Computed values

Sn2GeSi (Pmm2) by AM05 => bulk modulus B_0 54 GPa
NdCsS₂ (P6₃/mmc, hexagonal), +3% biaxial (0001) strain at constant perpendicular cell length by PBEsol => net spin moment 0.8 μB per atom
CsFr₂HF₂ (C2/m, monoclinic) by r²SCAN => formation energy per atom -1.9 eV atom⁻¹
Fe₂Y₂CSi₂ (C2/m, monoclinic) by PBEsol (remark: without LO-TO splitting) => highest-frequency Γ mode without LO–TO splitting 878 cm⁻¹
tetragonal YC2 (I4/mmm) by r²SCAN => average volume per atom 14 Å³/atom; vs experiment: volume 13.95 Å³/atom (diffraction)
ordered CuGa₀.₅Al₁.₅ (P4̄m2, tetragonal) by r²SCAN => ρ_ph(300 K) in the ab plane 4.663 uOhm cm, c-axis electron-phonon resistivity at 300 K 4.974 uOhm cm, total EPC strength λ 0.302, average distance an electron travels between collisions at 300 K 21.05 nm
ordered Sc₀.₂₅Ga₀.₅Al₀.₂₅N (Cmmm, orthorhombic), biaxially strained by +1% in the (010) plane by PBEsol on HSE06 bands+SOC => 300 K electron mobility averaged over x, y and z 713.8 cm² V⁻¹ s⁻¹, electron mobility (strain-plane average, 300 K) 659.5 cm² V⁻¹ s⁻¹, electron mobility μ_⊥ (perpendicular to the strained plane, T = 300 K) 822.4 cm² V⁻¹ s⁻¹
Bi₃HfHgLa (P2₁/m, monoclinic) by r²SCAN => formation energy per atom -0.5 eV atom⁻¹
strontium hexafluorotitanate (Fm3̄m, cubic), keeping the SrSnF₆ lattice by HSE12 => theoretical E_g 7.7 eV
ordered CdS₀.₇₅Se₀.₂₅ (P4̄m2, tetragonal) by PBEsol (remark: without LO-TO splitting) => highest-frequency Γ mode without LO–TO splitting 282 cm⁻¹
Al₅InSb₆ (P3m1, trigonal), keeping the InGa₅Sb₆ lattice by HSE06 => theoretical lowest direct bandgap 1.237 eV
B2 cobalt monosilicide by AM05 => density of states N(E) averaged over approximately E_F ± 0.2 eV 0.959 states/eV per atom, ⟨v_F⟩ 2.561 10⁵ m/s, spin polarisation in the vicinity of the Fermi level -44.76 %, largest local magnetic moment (spin contribution) 0.374 Bohr magnetons
C40 vanadium disilicide, applied [112̄0]–[11̄00] shear of +0.75% by SOGGA => theoretical E_g 0.0 eV; vs experiment: unstrained VSi2 (P6222): band gap 0 eV (a metal, no gap)
SrNa₂SbH (P4/mmm, tetragonal) by r²SCAN => mass per unit volume 3.565 g/cm³, average nearest-neighbor distance 2.637 Å, lattice constant a 4.798 Å, unit-cell parameter c 5.186 Å, mean bond length between the Sr site and its 2 nearest neighbours 2.593 Å
GeSi5C5Sn (P3m1), at 20 GPa by r²SCAN => ΔV/V_0 -9.366 %
HfPbK₂Te₄ (P2/m, monoclinic), pressure: 2 GPa by r²SCAN+rVV10 => average volume per atom 33 Å³/atom
ordered Sr₀.₅Ca₁.₅Si₀.₅Ge₀.₅O₄ (C2, monoclinic) by MACE-MPA-0 (machine-learned potential) => formation energy per atom -2.9 eV atom⁻¹
Cu₂AgMg (I4/mmm, tetragonal) by HISS+SOC => density of states N(E) averaged over approximately E_F ± 0.2 eV 0.233 states/eV per atom, ⟨v_F⟩ 14.94 10⁵ m/s
AgBaBr₃ (C2/m, monoclinic) by PET-OMat-S (machine-learned potential) => average volume per atom 35 Å³/atom
Sr₆S₅Se (C2/m, monoclinic) by PET-MAD-S 1.6 (machine-learned potential) => average volume per atom 28 Å³/atom
KCsSe (P4/nmm, tetragonal) by PET-OMAD-S+D3(BJ) (machine-learned potential) => lowest q = 0 optical phonon frequency ν_opt (minus sign if imaginary) 46.03 cm⁻¹
ordered CrSe₁.₅S₀.₅ (Cm, monoclinic) by TASK => largest local magnetic moment (spin contribution) 2.873 Bohr magnetons
Bi2VSbO8 (I-4) by PBEsol => hole effective mass (harmonic mean over directions) 1.219 m0, highest Gamma-point phonon wavenumber of the calculated cell 773.6 cm⁻¹
Ga₂ScLa (P4/mmm, tetragonal), -1% uniaxial strain parallel to [001] by PBEsol => lowest q = 0 optical phonon frequency ν_opt (minus sign if imaginary) 89.62 cm⁻¹